First-principles data

With r2SCAN+rVV10, we obtain for rhombohedral ordered Cd$_{0.8}$Zn$_{0.2}$Te (R3m) a κ$_{lat}$ along the a axis at 300 K from the phonon Boltzmann equation in r2SCAN of 3.79 W/mK, a lattice contribution to the thermal conductivity along b at 300 K (Boltzmann transport, r2SCAN meta-GGA) of 3.79 W/mK, a phonon thermal conductivity along the c axis at 300 K from r2SCAN Boltzmann transport calculations of 3.57 W/mK, a MFP below which phonons contribute 50% of κ$_{lat}$ at 300 K (r²SCAN, BTE) of 95.8 nm, a mean κ$_{lat}$ at 300 K with no phonon–isotope scattering (r2SCAN phonon BTE) of 3.76 W/mK and a four-phonon scattering fraction for heat-carrying modes at 300 K from the Boltzmann transport equation with r2SCAN of 28.8 %.
With r2SCAN+rVV10, we obtain for orthorhombic CuInSnS$_{4}$ (Imma) a bulk modulus K of 82 GPa.
Calculations on monoclinic Zn$_{3}$PBr$_{2}$Cl (Pm) with HSEsol yield an atomic volume of 26 Å^3/atom.
With DFT-r2SCAN, we obtain for cubic MgV$_{4}$Se$_{8}$ (F-43m) a density ρ of 5.11 g cm⁻³, an E$_{compound}$ − E$_{competing}$ phases of 16 meV/atom and a cohesive energy (E$_{coh}$) of 4.12 eV atom⁻¹.
Calculations on monoclinic Pt$_{3}$Si$_{4}$ (C2/m) with DFT-r2SCAN yield an atomic volume of 16 Å^3/atom.
With r2SCAN+rVV10, we obtain for the (01-12) surface of Ta6Ni7 (R-3m) a surface formation energy of 3.2 J/m².
With G₀W₀@r2SCAN (with r2SCAN's spin-orbit coupling added), we obtain for Ag2CdGeTe4 (I-4) a calculated G0W0+SOC direct band gap of 0.55 eV and a smallest vertical gap minus band gap by single-shot GW including spin-orbit effects of 0.00 eV.
Calculations on rhombohedral Sb$_{2}$Se$_{2}$S (R-3m) with HSE06+D3 yield a total magnetic moment per atom of 0.0 μ_B/atom.
With r2SCAN+rVV10, we obtain for cubic Cs$_{2}$HgAlBr$_{6}$(111) (Fm-3m) (remark: perhaps lowered by a distortion) a surface formation energy of 0.2 J/m².
Calculations on rhombohedral Al$_{6}$C$_{3}$N$_{2}$ (R-3m) with DFT-HSE06 yield an atomic volume of 11 Å^3/atom. Experiment gives it a volume of 11.08 Å³/atom (diffraction).
With DFT-r2SCAN, we obtain for triclinic BaSi$_{7}$P$_{10}$ (P1) an atomic volume of 21 Å^3/atom.
With r2SCAN+D4, we obtain for monoclinic ZrS$_{3}$(001) (P2$_{1}$/m) an ionization potential of 6.3 eV.
With DFT-r2SCAN, we obtain for monoclinic V$_{4}$FeGa (C2/m) a total magnetic moment per atom of 0.2 μ_B/atom.
Calculations on LiCdBO3 (P-1) with DFT-r2SCAN yield a total magnetic moment per atom of 0.0 μ_B/atom.
With r2SCAN+U, we obtain for tetragonal MgNi$_{2}$O$_{4}$ (I4$_{1}$/amd) a total magnetic moment per atom of 0.3 μ_B/atom.
With DFT-r2SCAN, we obtain for monoclinic OsSbTe (P2$_{1}$/c) a lattice contribution to the thermal conductivity at 300 K, maximized over direction (Boltzmann equation, r2SCAN functional) of 21.28 W/mK.
With Boltzmann equation in r2SCAN+rVV10, we obtain for AgCuGa2Te2Se2 (C2) a relative coherence contribution to the lattice thermal conductivity at 300 K (dispersion-corrected r2SCAN) of 4.47 %, a max/min LTC anisotropy at 300 K (DFT-r2SCAN + BTE) of 1.31, a smallest eigenvalue of the κ$_{L}$ tensor at 300 K (r2SCAN-BTE) of 1.92 W/mK, an average frequency-normalised phonon broadening at 300 K from r2SCAN including dispersion interactions of 3.0 % and a lattice thermal conductivity (κ$_{xx}$ + κ$_{yy}$ + κ$_{zz}$)/3 at 300 K (r2SCAN, BTE) of 2.21 W/mK.
Calculations on the (100) surface of SrBi2Nb2O9 (Cmc21) with r2SCAN+rVV10 yield a surface formation energy of 1.0 J/m².
Calculations on cubic VTc$_{2}$Si (Fm-3m) with DFT-PBEsol yield an e-ph-limited resistivity at 300 K, minimised over current direction of 14.34 μΩ-cm, a ρ$_{max}$/ρ$_{min}$ over crystal directions of 1.00, a resistivity due to phonon scattering at 77 K, calculated with Ziman's formula of 1.50 μΩ-cm, a phonon-limited (1/ρ)(dρ/dT) at T = 300 K of 0.387 % per K, a Drude relaxation time at 300 K of 13.3 fs and a Drude plasma frequency ω$_{p}$ from PBEsol of 5.07 eV.
Calculations on hexagonal Nb$_{5}$Si$_{3}$B (P6$_{3}$/mcm) with DFT-r2SCAN yield an atomic volume of 15 Å^3/atom.
Calculations on trigonal ZrCrAs$_{2}$ (P-3m1) with DFT-r2SCAN yield an atomic volume of 19 Å^3/atom.
With TASK, we obtain for NbI4 (Cmc21) a calculated energy band gap of 0.9 eV.
With r2SCAN with the coupling to phonons, we obtain for YB (R-3m) a r2SCAN electronic specific heat coefficient γ, including any spin-orbit correction of 7.35 mJ/(mol K²).
With Boltzmann equation in r2SCAN, we obtain for orthorhombic Y$_{3}$BiO$_{7}$ (Cmcm) a r2SCAN BTE coherent share of κ$_{lat}$ at 300 K of 19.56 %, a max/min LTC anisotropy at 300 K (DFT-r2SCAN + BTE) of 1.38, a smallest eigenvalue of the κ$_{L}$ tensor at 300 K (r2SCAN-BTE) of 2.45 W/mK, an average relative linewidth ⟨Γ/ω⟩ at 300 K from the r2SCAN phonon Boltzmann equation of 5.87 % and an orientationally averaged κ$_{lat}$ at 300 K from r2SCAN of 2.81 W/mK.
Calculations on chalcopyrite LiGaTe$_{2}$ (gap: HSE06, wavelength: 589, thickness: 500) with an independent-particle absorption spectrum (r2SCAN, shifted to HSE06's gap) yield a calculated absorption onset relative to the band gap of 0.15 eV, a refractive index at a wavelength of 589 nm of 2.88 and a birefringence Δn at 589 nm of 0.072.
Calculations on Sc3Ge2S (Immm) with r2SCAN with the coupling to phonons yield a r2SCAN electronic specific heat coefficient γ, including any spin-orbit correction of 7.54 mJ/(mol K²).
Calculations on orthorhombic Sr$_{3}$Cu$_{2}$Si$_{3}$ (Amm2) with DFT-r2SCAN (remark: the magnetic order is undecided) yield a total magnetic moment per atom of 0.1 μ_B/atom.
Calculations on orthorhombic ZnGa$_{2}$GeN$_{4}$ (Pmn2$_{1}$) (carriers: electrons) with PBEsol, with HSE06's band energies yield an electron mobility along the highest-mobility axis (full matrix elements) of 1300 cm²/Vs, a product of the electron mobility and the 3/2 power of the relative DOS effective mass of 120 cm²/Vs, an electron momentum scattering time of 160 fs, an n-type Seebeck coefficient magnitude predicted by that model for 10¹⁸ carriers/cm³ of 250 μV/K, an acoustic-mode share of the resistance to electron transport, to the nearest 5 percent of 10 % and a DOS effective mass m*$_{d}$ of electrons with HSE06 band energies of 0.21 m0.
With DFT-r2SCAN, we obtain for cubic Li$_{3}$SbO$_{4}$ (I-43m) a high-frequency dielectric constant ε$_{∞}$ (r2SCAN) of 3.35.
With DFT-r2SCAN, we obtain for the (101) surface of Mo2Be (I4/mcm) a surface formation energy of 3.0 J/m².
With r2SCAN, of the electrons alone, at long wavelengths, we obtain for rhombohedral MgGa$_{2}$Se$_{2}$S$_{2}$ (R-3m) a birefringence of 0.134 and a refractive index n of 2.395.
With r2SCAN+rVV10, we obtain for orthorhombic WF$_{6}$(201) a surface formation energy of 0.1 J/m².